Computed values

formula	space group	case	method	remark	result	experiment
(1 0 0) ordered W₀.₅Mo₀.₅N surface	Imm2, #44	8.6 Å film	GGA-PBEsol	doubtful: it includes the strain energy of another functional's geometry	surface energy 2.34 J/m2	-
delafossite AgAlO2	R-3m	(11-20) surface, 5.8 Å film	HSE06@PBE	-	theoretical band gap 2.84 eV	bulk AgAlO2 (3-layer polytype, R-3m): band gap 3.2 eV (powder, diffuse reflectance)
(1 1 0) AgCuO₄ surface	Imma, #74	4.1 Å film	GGA-PBEsol	-	surface energy 0.23 J/m2	-
TiTaSi4	Amm2	-	r2SCAN meta-GGA	doubtful: it includes the strain energy of another functional's geometry	energy of formation -0.41 eV/atom	-
Ge₆SiC	P3m1, #156	-	rev-vdW-DF2	-	density of states within about 0.4 eV of the Fermi level 0.090 states/eV per atom	-
GeTi3O8	C222	N substituting for O (site 1 of 3), 4.17% N	GGA-PBEsol	-	lattice constant a 5.308 Å; lattice constant b 9.580 Å; lattice constant c 5.302 Å; mean distance from the doped site to its 3 nearest neighbours 1.972 Å; change in volume per atom 0.380 %	-
CrMnB8	C2/m	(100) surface, 10.8 Å film	GGA-PBEsol	-	density of states within about 0.2 eV of the Fermi level 0.203 states/eV per atom	-
ScCdAlO₄	R3m, #160	-	GGA-PBE	-	volume 12.1 Å³/atom	-
(0 1 0) ScAlGaN₃ surface	C2/c, #15	9.3 Å film	r2SCAN meta-GGA	doubtful: it includes the strain energy of another functional's geometry	surface energy 1.98 J/m2	-
(1 0 0) chalcostibite CuSbS₂ surface	Pnma, #62	9.0 Å film	r²SCAN+rVV10	-	surface energy 0.61 J/m2	-
Sn₃ZnO₄	I4mm, #107	two-dimensional crystal, 2 layers	PBEsol+D3	doubtful	electron affinity 3.39 eV	-
ZnS	R3m, #160	As dopant on a S site (site 1 of 3), 1 in 12	MACE-MPA-0+D3(BJ) (machine-learned potential)	-	substitution energy 2.31 eV	-
SnSiO4	C2221	(110) surface, 15.3 Å film	GGA-PBEsol	-	ionization energy 8.31 eV	-
(0 0 1) m-ZrO₂ surface	-	10.4 Å film	GGA-PBEsol	-	theoretical band gap 3.57 eV	bulk ZrO2 (P21/c): band gap 5.5 eV
(112̄0) CuPt-ordered InAs₀.₅Sb₀.₅ surface	R3m, #160	8.9 Å film	GGA-PBE	-	theoretical band gap 0.73 eV	InAs0.5Sb0.5 (alloy, zinc blende, F-43m): band gap 0.11 eV (film, 5 K, magneto-infrared transmission)
orthorhombic GeS	Pnma, #62	two-dimensional crystal, 4 layers	optB88-vdW	-	cleavage energy 0.59 J/m2	-
ZrSnS₂Se₂	Pm, #6	neutral S monovacancy (next to 1 Sn and 2 Zr), 24-atom cell	PBE+D3(BJ)	-	mean outward shift of the defect site's first shell of neighbours 0.371 Å; largest shift of a host atom 0.488 Å	-
ordered Ge₀.₅Si₀.₅O₂	Cmmm, #65	-	r2SCAN meta-GGA	-	volume 8.6 Å³/atom	-
PtPdGeSi	Pmc21	(010) surface, 6.2 Å film	r2SCAN meta-GGA	doubtful: it includes the strain energy of another functional's geometry	surface energy 1.82 J/m2	-
(0 0 1) Ti₅Te₄ surface	I4/m, #87	3.7 Å film	optB88-vdW	doubtful: it includes the strain energy of another functional's geometry	surface energy 1.00 J/m2	-
(1 0 0) ordered Mg₀.₈Zn₀.₂S surface	C2/m, #12	21.2 Å film	HSE06@PBE	-	electron affinity 3.40 eV	-
(1 1 0) ordered Mg₀.₇₅Zn₀.₂₅O surface	P4/mmm, #123	10.6 Å film	GGA-PBE	doubtful: it includes the strain energy of another functional's geometry	surface energy 0.90 J/m2	-
Co	-	(111)-cut slab, about 8 Å thick, with Fe for the outermost Co	RPBE	-	work function 4.95 eV	-
(0 1 0) NaLiO₈Cl₂ surface	Amm2, #38	10.2 Å film	GGA-PBE	-	mean distance to the nearest neighbour 1.580 Å; distance between the film's outermost nuclei 9.297 Å; shortest distance between two atoms 1.431 Å	-